First-principles data

double perovskite Cs2NaBiCl6 by revTPSS → volume 33.1 Å³ per atom [experiment: volume = 31.87 Å³/atom (298 K, diffraction)]
MoF5 (C2/m, monoclinic) by HSE06 (remark: it relaxed far from the starting structure) → volume 19.3 Å³ per atom [experiment: volume = 14.65 Å³/atom (diffraction)]
Ba2SmInTe5 (Cmc21, orthorhombic) by LDA → volume 34.1 Å³ per atom [experiment: volume = 35.76 Å³/atom (153 K, diffraction)]
γ-Ge3N4 (Fd-3m, cubic) by r2SCAN → volume 9.9 Å³ per atom
Ba5In4Te4S7 (Imm2) by PBE+D3 → volume 31.2 Å³ per atom [experiment: volume = 31.43 Å³/atom (293 K, diffraction)]
rock-salt CaTe by r2SCANh → volume 32.5 Å³ per atom [experiment: volume = 31.93 Å³/atom (diffraction)]
AlOCl (Pmmn, orthorhombic) by PBE → volume 17.2 Å³ per atom [experiment: volume = 16.71 Å³/atom (diffraction)]
NaCl-type SrO by PBEsol, at 300 K with vibrations, on the crystal relaxed again in that → volume 17.0 Å³ per atom [experiment: volume = 17.01 Å³/atom (diffraction)]